With rigid-ion Morse (force field), we obtain for MgZnO2 [P3m1, #156] ((0001) in-plane biaxial strain of +0.8%) a strain energy of 0.676 meV per atom and an avg. in-plane stress (+ = tension) of 1.103 GPa.
With DFT (PBEsol), we obtain for a 2D sheet of Bi2Se2Te an E_vac − E_VBM of 5.90 eV.
Calculations on a 2D sheet of CdZnCl4 with hybrid DFT (HSE06) yield a computed energy gap of 5.50 eV.
With DFT (PBE), we obtain for RbCdScN2 [P-4m2] a density of 4.119 g/cm^3, an average nearest-neighbor distance ⟨dNN⟩ of 2.417 angstrom, a unit-cell edge length a of 4.033 angstrom, a lattice parameter c of 6.715 angstrom and an avg. NN distance at the Cd site (4 neighbors) of 2.243 angstrom.
With DFT (r2SCAN), we obtain for GeSi7 [R3m, #160] a computed energy gap of 0.73 eV.
Calculations on α-CsCl [Pm-3m] (-0.75% biaxial strain in the (001) plane) with DFT (PBE) (remark: without LO-TO splitting) yield a highest optical phonon frequency at Γ of 78 1/cm. Measurements on CsCl (Pm-3m) find a highest zone-centre phonon of 101 cm⁻¹ (film, far-infrared transmission).
Calculations on MoSSe [P-3m1, #164] with rev-vdW-DF2 yield a compression modulus of 53 GPa.
With PBE0@PBE, we obtain for a 2D sheet of Al3Se2S an E_vac − E_VBM of 6.72 eV.
With DFT (PBEsol), we obtain for KLi4NbO5 [P-1, #2] a longest Li–neighbour distance in the first coordination sphere of 2.157 angstrom.
With MACE-MPA-0 (machine-learned potential), we obtain for SnSiO4 [C2221, #20] a shear modulus (VRH average) of 19.84 GPa, a Hill-averaged Young's modulus of 44.30 GPa and an ω_max(Γ) of the simulation cell of 990.0 1/cm.
Calculations on Cu with DFT (PBEsol) yield a DOS within ~0.2 eV of EF of 0.303 states/eV per atom and a Fermi-surface average of vF of 10.78 10⁵ m/s.
Calculations on MgZnNI [R3m, #160] (at p = 8 GPa) with PBE+D3(BJ) yield a V/N of 15.3 Å3/atom.
With DFT (PBEsol), we obtain for AgCu2Al3O6 [C2/m, #12] ((001) in-plane biaxial strain of -0.5%) a CBM effective mass of 0.62 m_e.
Calculations on KScZr2O6 [Amm2, #38] with DFT (r2SCAN) yield a V/N of 14.1 Å3/atom.
Calculations on zinc-blende CdS ((110) in-plane biaxial strain of +0.75%) with GW (G₀W₀@PBE) yield a computed minimum vertical band gap of 1.871 eV. As measured, unstrained CdS (zincblende, F-43m) has a band gap of 2.4 eV (300 K, direct).
With PET-OMat-S (machine-learned potential), we obtain for LaNiZn [P-62m] a V/N of 20.0 Å3/atom.